Calculated properties

1. HfSeTe (P3m1), ε_biax = +2% in the (0001) plane: HSE06+D3(BJ) volume 27 Å^3/atom
2. NaICl2 (C2/c), ε_biax = -1% in the (001) plane: WC volume 30 Å^3/atom
3. Sn2Pb3S2Te3 (Cm): GGA-PBEsol volume 29 Å^3/atom
4. platinous sulfide (P42/mmc): PET-OMat-S (machine-learned potential) volume 19 Å^3/atom [observed: volume 18.36 Å³/atom (diffraction)]
5. zinc silicon nitride (I-42d): BEEF-vdW volume 11 Å^3/atom
6. Ti4IrAg (P4/mmm), at 2 GPa: HSE volume 16 Å^3/atom
7. Ga2O3 (Pbcn), +1% biaxial strain in the (010) plane: GGA-PBEsol volume 10 Å^3/atom [observed: unstrained Ga2O3 (C2/m): volume 10.44 Å³/atom (273 K, diffraction)]
8. SrCa3Ag6Ga2 (R3m): PET-OMat-S (machine-learned potential) volume 23 Å^3/atom
9. ZrHf3C4 (Cmmm): r²SCAN volume 13 Å^3/atom
10. Sc4AlN5 (I4/m): HSE volume 11 Å^3/atom
11. Ga2AlBN4 (R3m): rMS-RPBEl volume 10 Å^3/atom
12. Al4Nb7Mo (I4/mmm): r²SCAN volume 17 Å^3/atom
13. SbNS2Cl6 (Immm): PET-OMat-S+D3(BJ) (machine-learned potential) volume 25 Å^3/atom [observed: volume 26.22 Å³/atom (diffraction)]
14. HfRuCoAl (F-43m): DFT-LDA volume 14 Å^3/atom
15. Ga2PN (P4/mmm), ε_biax = +2.4% in the (001) plane: r²SCAN volume 14 Å^3/atom
16. RhPt5 (C2/m): GGA-PBEsol volume 15 Å^3/atom
17. MgHgSe2 (Pmn21): SevenNet-l3i5 (machine-learned potential) volume 27 Å^3/atom
18. chlorine monofluoride (P21/c): HSE06+D3 volume 21 Å^3/atom
19. LuSe2 (C2/m): GGA-PBEsol volume 24 Å^3/atom
20. Ga2GeTe4 (C2/m): MACE-MPA-0 (machine-learned potential) volume 30 Å^3/atom
21. Zr3C2As (P63/mmc): HSE volume 15 Å^3/atom
22. Ge4AsP3 (I4mm): HSE volume 18 Å^3/atom
23. BaCuAlSi2 (I-4m2): GGA-PBEsol volume 19 Å^3/atom
24. MgZnSeS (P1), +1.2% biaxial strain in the (001) plane: GGA-PBEsol volume 22 Å^3/atom
25. molybdenum monophosphide (Fm-3m): GGA-PBEsol volume 15 Å^3/atom [observed: MoP (P-6m2): volume 14.35 Å³/atom (diffraction)]
26. zinc-blende mercury(II) telluride: optB88-vdW volume 35 Å^3/atom [observed: volume 33.70 Å³/atom (diffraction)]
27. face-centered cubic platinum, ε_biax = -0.5% in the (110) plane: GGA-PBEsol volume 15 Å^3/atom [observed: unstrained Pt (Fm-3m): volume 15.08 Å³/atom (diffraction)]
28. TiRh4Pt (F-43m): r²SCAN volume 15 Å^3/atom
29. YScCSe (P63mc): HSE volume 18 Å^3/atom
30. Ta2WTiC2 (Pm): PET-OMat-S (machine-learned potential) volume 13 Å^3/atom
31. Co2NiGe2 (R3m): HSE volume 12 Å^3/atom
32. Zn3CdAl2P2N8 (P1): PET-MAD-S 1.6 (machine-learned potential) volume 11 Å^3/atom